{"compound": "RbAg3Te2", "space_group": "P-3m1, no. 164", "system": "+0.8% biaxial strain in the (0001) plane", "method": "GGA-PBEsol", "remark": "without LO-TO splitting", "highest-frequency Γ mode without LO–TO splitting [cm^-1]": 229}
{"compound": "IrGa2", "space_group": "Immm, no. 71", "method": "HSE", "remark": "without LO-TO splitting", "highest-frequency Γ mode without LO–TO splitting [cm^-1]": 265}
{"compound": "CdGa2GeAs4", "space_group": "I-42m, no. 121", "method": "r²SCAN", "remark": "without LO-TO splitting", "highest-frequency Γ mode without LO–TO splitting [cm^-1]": 269}
{"compound": "VRuIrGa", "space_group": "F-43m, no. 216", "system": "at 3 GPa", "method": "HSE", "remark": "without LO-TO splitting", "highest-frequency Γ mode without LO–TO splitting [cm^-1]": 242}
{"compound": "H2HgNCl", "space_group": "Pmma", "system": "-1% uniaxial strain along [010]", "method": "rVV10", "remark": "without LO-TO splitting", "highest-frequency Γ mode without LO–TO splitting [cm^-1]": 3238}
{"compound": "HfSc2Ru3", "space_group": "P4/mmm", "method": "MACE-MPA-0 (machine-learned potential)", "remark": "without LO-TO splitting", "highest-frequency Γ mode without LO–TO splitting [cm^-1]": 274}
{"compound": "BaSiF6", "space_group": "R-3m, no. 166", "system": "+2% uniaxial strain along [0001]", "method": "HSE", "remark": "without LO-TO splitting", "highest-frequency Γ mode without LO–TO splitting [cm^-1]": 717}
{"compound": "GaAlN2", "space_group": "P-4m2", "system": "at 10 GPa", "method": "GGA-PBEsol", "remark": "without LO-TO splitting", "highest-frequency Γ mode without LO–TO splitting [cm^-1]": 807}
{"compound": "In2GaBSb2As2", "space_group": "Pmm2, no. 25", "system": "on the lattice of In2GaBSb2P2", "method": "GGA-PBEsol", "remark": "without LO-TO splitting", "highest-frequency Γ mode without LO–TO splitting [cm^-1]": 558}
{"compound": "Hf6PtAl2", "space_group": "P-62m, no. 189", "system": "at 8 GPa", "method": "PET-MAD-S 1.6 (machine-learned potential)", "remark": "without LO-TO splitting", "highest-frequency Γ mode without LO–TO splitting [cm^-1]": 342}
{"compound": "AgAlO2", "space_group": "P3m1, no. 156", "method": "r2SCAN+D3(BJ)", "remark": "without LO-TO splitting", "highest-frequency Γ mode without LO–TO splitting [cm^-1]": 690, "lab value": "AgAlO2 (3-layer polytype, R-3m): highest zone-centre phonon 711 cm⁻¹ (powder, Raman)"}
{"compound": "AgGaSe2", "space_group": "P-4m2, no. 115", "method": "r²SCAN", "remark": "without LO-TO splitting", "highest-frequency Γ mode without LO–TO splitting [cm^-1]": 270, "lab value": "AgGaSe2 (I-42d): highest zone-centre phonon 252.1 cm⁻¹ (polarised infrared spectroscopy)"}
{"compound": "HfTi2", "space_group": "P6/mmm", "method": "rev-vdW-DF2", "remark": "without LO-TO splitting", "highest-frequency Γ mode without LO–TO splitting [cm^-1]": 187}
{"compound": "GaVO4", "space_group": "Cmcm, no. 63", "method": "r2SCAN+D3(BJ)", "remark": "without LO-TO splitting", "highest-frequency Γ mode without LO–TO splitting [cm^-1]": 965}
{"compound": "SrMgO2", "space_group": "P3_121, no. 152", "method": "vdW-DF3-opt1", "remark": "without LO-TO splitting", "highest-frequency Γ mode without LO–TO splitting [cm^-1]": 650}
{"compound": "KAgMgS2", "space_group": "P2/c, no. 13", "method": "r²SCAN", "remark": "without LO-TO splitting", "highest-frequency Γ mode without LO–TO splitting [cm^-1]": 384}
{"compound": "MnAl", "space_group": "Pm-3m, no. 221", "system": "-0.8% biaxial strain in the (110) plane", "method": "GGA-PBEsol", "remark": "without LO-TO splitting", "highest-frequency Γ mode without LO–TO splitting [cm^-1]": 363}
{"compound": "BaSrAgBi", "space_group": "F-43m", "method": "PBEsol+D3", "remark": "without LO-TO splitting", "highest-frequency Γ mode without LO–TO splitting [cm^-1]": 102}
{"compound": "AtCl3", "space_group": "Cmc2_1, no. 36", "system": "+5.4% shear strain between [100] and [001]", "method": "rVV10", "remark": "doubtful: it relaxed to a cell whose proportions differ from the given one's by over 8%; without LO-TO splitting", "highest-frequency Γ mode without LO–TO splitting [cm^-1]": 292}
{"compound": "ordered In0.8Ga0.2P0.8As0.2", "space_group": "I-4m2, no. 119", "system": "at 1 GPa", "method": "GGA-PBEsol", "remark": "without LO-TO splitting", "highest-frequency Γ mode without LO–TO splitting [cm^-1]": 339}
{"compound": "PtI2Br2", "space_group": "P2/m, no. 10", "method": "r2SCAN+D3(BJ)", "remark": "without LO-TO splitting", "highest-frequency Γ mode without LO–TO splitting [cm^-1]": 220}
{"compound": "Ir2NiGa", "space_group": "P4/mmm, no. 123", "method": "r²SCAN", "remark": "without LO-TO splitting", "highest-frequency Γ mode without LO–TO splitting [cm^-1]": 253}
{"compound": "VPd2Ni", "space_group": "P4/mmm, no. 123", "system": "on the lattice of VPd2Au", "method": "SevenNet-l3i5 (machine-learned potential)", "remark": "without LO-TO splitting", "highest-frequency Γ mode without LO–TO splitting [cm^-1]": 208}
{"compound": "TaNb5Co2", "space_group": "I4/mmm", "method": "r²SCAN", "remark": "without LO-TO splitting", "highest-frequency Γ mode without LO–TO splitting [cm^-1]": 234}